- LiO (lithium oxide) (P42/mmc): PBEsol mean atomic volume 10.4 A^3/atom [expt.: LiO (P63/mmc): volume 8.37 Å³/atom (diffraction)]
- Sm-type Li, +1% uniaxial strain along [0001]: PET-MAD-S 1.6 (machine-learned potential) mean atomic volume 21.2 A^3/atom [expt.: unstrained Li (R-3m): volume 21.06 Å³/atom (20 K, diffraction)]
- HfTi2NbN4 (hafnium titanium niobium nitride) (P2/m), at 16 GPa: MACE-MPA-0 (machine-learned potential) mean atomic volume 9.9 A^3/atom
- HfSnS4 (hafnium tin sulfide) (P2/m), +1.5% biaxial strain in the (100) plane: PBE+D3(BJ) mean atomic volume 22.5 A^3/atom
- Ni4SiGe3 (Pm), +2% biaxial strain in the (001) plane: r²SCAN mean atomic volume 13.2 A^3/atom
- Zn2TeS (P-4m2): PET-OMAD-S (machine-learned potential) mean atomic volume 23.4 A^3/atom
- Ga4Al4N7As (Pm), +1.6% uniaxial strain along [100]: PET-OMat-S (machine-learned potential) mean atomic volume 12.5 A^3/atom
- Rb2K2Cr2O5 (rubidium potassium chromium oxide) (P21/c): PBE+U mean atomic volume 18.8 A^3/atom